{"formula": "Ga2SrTe4", "sg": "Cccm, orthorhombic", "xc": "G0W0 with spin-orbit coupling", "computed band-gap energy [eV]": 1.23, "observed": "Ga2SrTe4 (I4/mcm): band gap 0.93 eV (powder, 295 K, diffuse reflectance)"}
{"formula": "wurtzite-derived MgGeN2", "xc": "HSE06", "heat of formation [eV per atom]": -0.63}
{"formula": "SnHPO4", "sg": "P21/c, monoclinic", "xc": "r2SCAN+rVV10", "atomic volume [Å^3/atom]": 12.6, "observed": "volume 12.88 Å³/atom (diffraction)"}
{"formula": "cubic BaSnO3", "sg": "Pm-3m", "xc": "r2SCAN", "r2SCAN-calculated ε_inf": 4.32, "observed": "electronic permittivity 3.39 (cubic perovskite, single crystal)"}
{"formula": "Cu3YSr2O7", "sg": "Pmmm, orthorhombic", "xc": "r2SCAN+rVV10", "magnetic moment [μB/atom]": 0.00}
{"formula": "BaCu2SnSe4", "sg": "Ama2", "case": "(211) surface", "xc": "r2SCAN", "remark": "may be polar", "surface formation energy [J/m^2]": 0.45}
{"formula": "RhLaGe3(101) surface", "sg": "I4mm, tetragonal", "xc": "PBEsol", "surface formation energy [J/m^2]": 1.29}
{"formula": "PrNiSi2", "sg": "Cmcm", "case": "(001) surface, no spin", "xc": "r2SCAN", "surface formation energy [J/m^2]": 1.40}
{"formula": "CsCl-type TlLa(111) surface", "sg": "Pm-3m, cubic", "xc": "r2SCAN", "E_vac − EF [eV]": 3.35}
{"formula": "Y2GeS(100) surface", "sg": "I41/amd, tetragonal", "xc": "r2SCAN", "surface formation energy [J/m^2]": 0.79}
{"formula": "orthorhombic antiperovskite Ca3GeO", "sg": "Pnma, orthorhombic", "case": "ruthenium on the calcium site", "xc": "r2SCAN, against HSE06's band edges", "defect acceptor level above the valence band edge [eV]": 0.13, "depth ΔE of the deepest defect level from the closer of Ec and Ev [eV]": 0.22}
{"formula": "Sc4Zr2Co2N", "sg": "C2/m", "xc": "r2SCAN", "largest site-resolved magnetic moment [μB]": 0.75, "magnetization [T]": 0.00, "magnitude of the spin polarization at the Fermi level [%]": 0.00, "energy gain of the FM state over the most stable alternative spin configuration [meV per magnetic atom]": -9.6}
{"formula": "Ta12Bi3AgO36", "sg": "P1, triclinic", "xc": "r2SCAN", "atomic volume [Å^3/atom]": 13.0}
{"formula": "In6S7", "sg": "P21/m, monoclinic", "case": "neutral sulfur monovacancy, S-rich", "xc": "r2SCAN", "energy of formation [eV]": 2.15}
{"formula": "Al4Ta2Sc", "sg": "I4/mmm, tetragonal", "xc": "r2SCAN", "ρph(300 K) along the best-conducting direction (r2SCAN) [μΩ·cm]": 17.71, "maximum-to-minimum directional resistivity ratio from the r²SCAN functional": 1.17, "ρph(77 K) from Ziman's formula with r2SCAN [μΩ·cm]": 2.64, "phonon-limited temperature coefficient of resistivity α (r2SCAN, 300 K) [% per K]": 0.377, "Drude momentum relaxation time at T = 300 K calculated with r²SCAN [fs]": 16.3, "unscreened plasma frequency ωp from the r²SCAN functional [eV]": 3.92}
{"formula": "V7RuSc8O32", "sg": "C2, monoclinic", "xc": "r2SCAN", "shear modulus [GPa]": 54, "Young's modulus (Y) [GPa]": 146}